Calculated properties

InGaO3 (space group P2/m, #10) by GAM -> mean atomic volume 18.6 Å3/atom; vs experiment: InGaO3 (P63/mmc): volume 11.42 Å³/atom (diffraction)